formula	symmetry	system	method	remark	result	expt.
ZrSn2S6	C2/m	sheet, 1 layer	DFT (LDA)	-	mh* (harmonic average over directions) 0.305 m0	-
rutile TiO2	-	(100) facet, 11.6 Å film	optB86b-vdW	-	IP 7.80 eV	TiO2 (P42/mnm): ionisation energy = 7.36 eV (single crystal, (001) face, photoelectron spectroscopy)
hexagonal TiMoS2Se2	P-6m2, no. 187	neutral antisite Se on the S sublattice, 24-atom cell	PBE+D3(BJ)	-	D(E) averaged from about 0.4 eV below to about 0.4 eV above EF 0.365 states/eV per atom	-
NiPS3	C2/m	sheet, 2 layers	PBE+D3(BJ)	not the ground state	D(E) averaged from about 0.2 eV below to about 0.2 eV above EF 0.265 states/eV per atom; spin polarization near EF -2.72 %; maximum local spin moment 1.202 μ_B	-